DFT results

Crystal  Space group  System  Functional  Remark  Result  observed
Zn2PdLaCa  Imm2, #44  +2.4% (100) biaxial strain  r2SCAN  -  density of states within about 0.2 eV of the Fermi level 0.676 states/eV per atom; energy relative to the unstrained cell 7.577 meV/atom; mean in-plane stress, positive in tension 2.065 GPa  -
BaScGeF  P4/nmm  -  PBEsol  -  computed smallest direct gap 0.546 eV  -
gamma-Si3N4  Fd-3m  -  r2SCAN  -  lattice constant a 7.730 Å; density 4.034 g/cm³; mean distance to the nearest neighbour 1.803 Å; shortest distance from N to its first shell of neighbours 1.773 Å; longest distance from N to its first shell of neighbours 1.877 Å  a = 7.732 Å (cubic spinel (c-Si3N4), 0 K, synchrotron x-ray powder diffraction), density = 4 g/cm³ (cubic spinel, X-ray density, X-ray diffraction)
Mg2CrSO8  Amm2  -  r2SCAN  -  volume 11.5 Å³ per atom  -
Al4InAs2Sb3  Cm, #8  -2% [010] uniaxial strain  PBEsol  without LO-TO splitting  highest zone-center phonon 344 cm⁻¹  -
BaInGeH  P3m1  -  HISS  without LO-TO splitting  highest zone-center phonon 1083 cm⁻¹  -
InSrBa2N  P4/mmm, #123  -  MS-PBEl  -  formation energy -0.36 eV per atom  -
L12 Ir3Hf  -  -  HSE06  -  density of states within about 0.4 eV of the Fermi level 0.522 states/eV per atom; highest zone-centre vibration of the computed cell 210.3 cm⁻¹  -
InAu3  Pmm2, #25  -  PBEsol  -  phonon-limited resistivity at 300 K 10.3 μΩ cm  -
Be2Sn2P3As  C2  +2.4% biaxial strain in the (001) plane  HSE06  -  computed smallest direct gap 1.616 eV  -
MgRbSbI6  P312, #149  -  r2SCAN  -  hole mass (harmonic mean over directions) 3.576 m_e  -
GaIn3PSb3  Pm, #6  -  PBEsol  -  formation energy -0.07 eV per atom  -
Sc8Si5C  I-4, #82  -  PET-OMat-S (machine-learned potential)  doubtful: the cell and its end members may not have kept one structure  energy of mixing from Sc4C3 and Sc4Si3 in the I-43d structure 67.55 meV/atom  -
La2Pt4ZnAg3  C222  -1% biaxial strain in the (100) plane  r2SCAN+SOC  -  density of states within about 0.2 eV of the Fermi level 0.364 states/eV per atom; energy relative to the unstrained cell 2.313 meV/atom; mean in-plane stress, positive in tension -1.678 GPa  -
AgGeSiAs3  P1, #1  -  SevenNet-0 (machine-learned potential)  -  volume 24.0 Å³ per atom  -
Al2AgRu2Ti  Cmmm, #65  -  PBEsol  -  lowest optical phonon at the zone centre (negative if imaginary) 124.3 cm⁻¹  -
Ga5P4As  R3m, #160  -  PBEsol  -  volume 20.6 Å³ per atom  -
Al2In2PAs3  Cm, #8  -  PET-OMat-S+D3(BJ) (machine-learned potential)  -  volume 24.7 Å³ per atom  -
φ-AgIn2  I4/mcm  -1% biaxial strain in the (001) plane  PBEsol  without LO-TO splitting  highest zone-center phonon 171 cm⁻¹  -
PbZnS2  Pmn21  -  r2SCAN  -  hole mass (harmonic mean over directions) 0.897 m_e  -
Fr2CsK3Br6  C2/m  -  HSE06  -  computed band gap 5.20 eV  -
Rh2La2Sb  Immm, #71  -  r2SCAN  -  volume 23.3 Å³ per atom  -
ScZrFeCo  P4mm  -  AM05  -  density of states within about 0.4 eV of the Fermi level 0.589 states/eV per atom  -
CuAuSn  R-3m  -  GAM  -  formation energy 0.10 eV per atom  -
Cd3Mg2Se2S3  Cm, #8  -  PBEsol  -  mean electronic relative permittivity 5.696; long-wavelength refractive index (mean over directions) 2.387  -
CaO (quicklime)  P63/mmc, #194  -  r2SCAN  without LO-TO splitting  highest zone-center phonon 387 cm⁻¹  CaO (Fm-3m): highest zone-centre phonon = 311 cm⁻¹
BiOsBa2O6  R-3, #148  -1.5% [1-100] uniaxial strain  r2SCAN  not the ground state; doubtful: the cells may differ in a second way, such as a distortion that only some of them made, so their differences needn't come from the stated change; without LO-TO splitting  highest zone-center phonon 734 cm⁻¹  -
Be3HgSTe3  Amm2, #38  -  r2SCAN  without LO-TO splitting  highest zone-center phonon 525 cm⁻¹  -
RhY2  Fm-3m, #225  -  PBEsol  -  density 6.154 g/cm³; mean distance to the nearest neighbour 2.908 Å; lattice constant a 6.717 Å; mean distance from the Y site to its 3 nearest neighbours 2.908 Å  -
AuTi4SiC2  P-6m2, #187  -  HSE06  -  computed band gap 0.00 eV  -
Be2SiGeP3Sb  P1, #1  -  MACE-MPA-0 (machine-learned potential)  -  transverse speed of sound in a polycrystal 3.415 km/s; elastic Debye temperature 423.7 K  -
AlAu8  I4/mmm, #139  -  r2SCAN  doubtful  density of states within about 0.2 eV of the Fermi level 0.311 states/eV per atom  -